DFT results

Calculations on NaYPd2 [Fm-3m] with r2SCAN meta-GGA yield a magnetization M of 0.00 μB/atom.
With r2SCAN meta-GGA, we obtain for TiMoC2 [R3m] a magnetization M of 0.00 μB/atom.
Calculations on orthorhombic Y$_3$La [Cmcm] with DFT (PBEsol) yield a magnetization M of 0.00 μB/atom.
With r²SCAN+D4, we obtain for trigonal Cd(OH)Cl (cadmium hydroxychloride) [P3m1] a magnetization M of 0.00 μB/atom.
Calculations on cubic nickel diphosphide [Pa$\bar{3}$] with r2SCAN meta-GGA yield a magnetization M of 0.00 μB/atom.
Calculations on LiGeP [P63mc] with r2SCAN meta-GGA yield a magnetization M of 0.00 μB/atom.
With r2SCAN meta-GGA, we obtain for trigonal SnAgCsF$_6$ [P312] a magnetization M of 0.00 μB/atom.
With r2SCAN meta-GGA, we obtain for tetragonal PdSr$_2$H$_5$ [I4mm] a magnetization M of 0.00 μB/atom.
With r2SCAN meta-GGA, we obtain for orthorhombic V$_2$Pt$_3$S$_8$ [Pbam] a magnetization M of 0.00 μB/atom.
With r²SCAN+rVV10, we obtain for TlSc5Te8 [C2/m] a magnetization M of 0.00 μB/atom.
Calculations on rhombohedral RhCo$_3$Ge$_4$ [R3] with r2SCAN meta-GGA yield a magnetization M of 0.00 μB/atom.
With r2SCAN meta-GGA, we obtain for Mg2MnGa3 [Cmcm] a magnetization M of 0.00 μB/atom.
With r²SCAN+U, we obtain for rhombohedral Mn$_2$CoNiO$_6$ [R3] a magnetization M of 0.10 μB/atom.
Calculations on orthorhombic SnPbLi$_2$Te$_3$ [Pnma] with r²SCAN+rVV10 yield a magnetization M of 0.00 μB/atom.
Calculations on hexagonal Fe$_3$GeTe$_2$ (FGT) [P6$_3$/mmc] with DFT (PBE) yield a magnetization M of 1.05 μB/atom. When it is measured, the saturation moment per atom is 0.7391 μB (2 K, vibrating-sample magnetometry).
With r²SCAN+rVV10, we obtain for tetragonal ZnCuKS$_2$ [I$\bar{4}$m2] a magnetization M of 0.00 μB/atom.